First-principles data

When MgLu2O4 (magnesium lutetium oxide) in No. 74 is calculated with BEEF-vdW (remark: doubtful), the mh* (harmonic average over directions) is 2.089 m₀.

We ran PET-MAD-S 1.6 (machine-learned potential) on Sr3AsFBr2 in No. 123 (remark: without LO-TO splitting) and found that its ω_max(Γ) is 199 cm⁻¹.

When Mg2ZrN2 (magnesium zirconium nitride) in No. 164 (-2% uniaxial strain parallel to [0001]) is calculated with MN15-L, the density of states within about 0.2 eV of the Fermi energy is 0.226 states/eV per atom.

When Ga2AlPSb2 in Imm2 is calculated with DFT-PBEsol, the B0 is 61 GPa.

We ran DFT (LDA) on Sr2CuO2Se in No. 123 and found that its density of states within about 0.4 eV of the Fermi energy is 0.358 states/eV per atom.

When the Mg-Zr compound MgZr in No. 164 is calculated with DFT-PBEsol, the (ρλ)_c is 21.75 10⁻¹⁶ Ω m².

We ran r2SCAN+D3(BJ)+SOC on Mg2RuGa3 in R-3m and found that its formation energy from the elements is -0.34 eV atom⁻¹.

We ran DFT-PBEsol on TiRu6P4 in P-6m2 and found that its B0 is 272 GPa.

When AlB2-type CrB2 in P6/mmm (+2.25% biaxial strain in the (11-20) plane) is calculated with DFT-HSE06, the lowest zone-centre optic mode frequency (negative when imaginary) is 393.7 cm⁻¹.

When Li2TeIBr5 in No. 8 (+1% uniaxial strain parallel to [100]) is calculated with HSE06+D3, the calculated minimum vertical band gap is 2.813 eV, the energy difference ΔE with respect to the unstrained lattice is 0.272 meV/atom and the σ_uniaxial (tensile > 0) is 0.299 GPa.

When stannite-type Cu2CdSnSe4 (+3% uniaxial strain parallel to [001]) is calculated with r2SCAN+D3(BJ)+SOC, the average volume per atom is 24.3 Å^3/atom. In experiments on unstrained Cu2CdSnSe4 (I-42m), the volume is 24.26 Å³/atom (diffraction).

When W2CoRh in Pmm2 is calculated with DFT (LDA), the calculated band gap is 0.00 eV.

When the Ca-La-Hg compound CaLa2Hg3 in No. 123 is calculated with SevenNet-0 (machine-learned potential), the elastic stiffness c44 is 12.96 GPa, the Poisson's ratio νH in the Hill approximation is 0.395, the aggregate compressional wave velocity VP is 2.527 km s⁻¹, the polycrystalline shear wave velocity is 1.054 km s⁻¹ and the Debye characteristic temperature from elastic data is 115.1 K.

When Ti3Ir2AgGaAl2 in No. 38 is calculated with GAM, the average volume per atom is 15.6 Å^3/atom.

We ran DFT-r2SCAN on GaAl5NAs5 in P3m1 and found that its electron band mass is 0.12 m₀.

When ordered MgS0.5Te0.5 in No. 156 is calculated with SCAN+rVV10, the energy difference ΔE with respect to the R3m phase is -5.69 meV/atom.